Simulation summary

Q: What does sX-LDA give for triclinic PbTaNbO6 (No. 2) (P-1 order with 67% unlike pairs)?
A: The calculated band-gap energy is 3.7 eV.

Q: What does HSE06 give for rhombohedral ordered Si0.2Ge0.8 (No. 166) (+1% biaxial strain in the (11-20) plane)?
A: The calculated band-gap energy is 0.9 eV.
Experiment gives unstrained Si0.2Ge0.8 (diamond, random alloy, Fd-3m) a band gap of 0.85 eV (300 K).

Q: What does PBEsol give for trigonal In5AlN4P2 (No. 156) (+2% uniaxial strain along [11-20])?
A: The calculated band-gap energy is 0.0 eV.

Q: What does HSE06 give for NiZn2O4 (Imma) (-2.25% biaxial strain in the (010) plane) (remark: doubtful)?
A: The calculated band-gap energy is 0.7 eV.

Q: What does r²SCAN+rVV10 give for rhombohedral CO2 (No. 167)?
A: The calculated band-gap energy is 7.2 eV.

Q: What does HSE12s give for orthorhombic ZrTi2MoZn2 (No. 65)?
A: The calculated band-gap energy is 0.0 eV.

Task: estimate the HSE06 result for tetragonal W5Mn3 (No. 139).
Answer: calculated band-gap energy 0.0 eV

Task: estimate the GFN1-xTB (tight binding) result for tetragonal AlB4N5 (No. 82) (+1.5% uniaxial strain along [001]).
Answer: calculated band-gap energy 4.7 eV

Task: estimate the HSE06 result for BaCaCdSb2 (Cmc21) (+2% uniaxial strain along [100]).
Answer: calculated band-gap energy 0.6 eV

Q: What does HSEsol give for orthorhombic Ru6Ag6CuNi3 (No. 42) (+2.25% shear strain between [001] and [100])?
A: The calculated band-gap energy is 0.0 eV.

Q: What does PBEsol+DMFT give for cubic WCo7 (No. 225) (+1% biaxial strain in the (001) plane)?
A: The calculated band-gap energy is 0.0 eV.

Q: What does r²SCAN0 give for monoclinic Sn2GeCdSe4 (No. 6)?
A: The calculated band-gap energy is 0.2 eV.

Q: What does r2SCAN give for CaTaO3 (I4/mcm) (on the lattice of SrTaO3)?
A: The calculated band-gap energy is 0.0 eV.

Task: estimate the HSE06 result for hexagonal CaAs (No. 189).
Answer: calculated band-gap energy 0.4 eV

Q: What does r2SCAN give for rhombohedral Mo7Co6 (No. 166) (+4.5% uniaxial strain along [1-100])?
A: The calculated band-gap energy is 0.0 eV.

Q: What does MS0 give for monoclinic V7Mo2 (No. 12) (at 2 GPa)?
A: The calculated band-gap energy is 0.0 eV.

Task: estimate the PBEsol result for tetragonal TiCr5In2 (No. 115).
Answer: calculated band-gap energy 0.0 eV

Q: What does HSE06 give for YCo2Si2 (Fmmm) (on the lattice of UCo2Si2)?
A: The calculated band-gap energy is 0.0 eV.

Q: What does HSE06 give for chalcopyrite CdSiAs2 (-2% uniaxial strain along [001])?
A: The calculated band-gap energy is 1.5 eV.
Experimentally, unstrained CdSiAs2 (chalcopyrite, I-42d) has a band gap of 1.6 eV (298 K).

Q: What does HSE06 give for Cd2CoHgTe4 (Pmm2)?
A: The calculated band-gap energy is 1.4 eV.

Q: What does vdW-DF3-opt1 give for InAl4As4Sb (I-4m2)?
A: The calculated band-gap energy is 0.8 eV.

Q: What does HSE06 give for rhombohedral Rb3KIn4Bi4H4 (No. 160) (on the lattice of Rb3KIn4Sb4H4)?
A: The calculated band-gap energy is 0.6 eV.

Task: estimate the r²SCAN0 result for monoclinic CaCdCu4O6 (No. 11) (remark: doubtful: the k-points may have missed a band edge, or a crossing of bands).
Answer: calculated band-gap energy 0.3 eV

Task: estimate the DD-RSH-CAM result for monoclinic HfO2 (+3% shear strain between [010] and [001]).
Answer: calculated band-gap energy 6.7 eV
As measured, unstrained HfO2 (monoclinic, P21/c) has a band gap of 5.8 eV.

Task: estimate the B3PW91 result for triclinic ScBiS3 (No. 2).
Answer: calculated band-gap energy 2.6 eV

Q: What does HSE06 give for rhombohedral MgHg2Be2Te5 (No. 160)?
A: The calculated band-gap energy is 1.4 eV.

Task: estimate the r²SCAN+D3(BJ) result for monoclinic C14H20CuF12N2O2 (No. 13) (at 1.5 GPa).
Answer: calculated band-gap energy 1.6 eV

Q: What does HSE06 give for trigonal MnN2Se2 (No. 164) (-1.5% biaxial strain in the (0001) plane)?
A: The calculated band-gap energy is 0.0 eV.

Q: What does HSE06 give for tetragonal ordered Hf0.25Zr0.75O2 (No. 121) (+1.5% biaxial strain in the (100) plane)?
A: The calculated band-gap energy is 5.7 eV.

Q: What does PBE0 give for PS2 (C2/m)?
A: The calculated band-gap energy is 2.2 eV.

Task: estimate the r2SCAN result for tetragonal UIr2Si2 (No. 129) (remark: not the ground state; doubtful: the cell isn't fully relaxed).
Answer: calculated band-gap energy 0.0 eV
In the lab, UIr2Si2 (P4/nmm) shows a band gap of 0 eV (CaBe2Ge2 type, a metal, no gap).

Task: estimate the HSE12 result for orthorhombic Sr4Zr4O11 (No. 38).
Answer: calculated band-gap energy 1.3 eV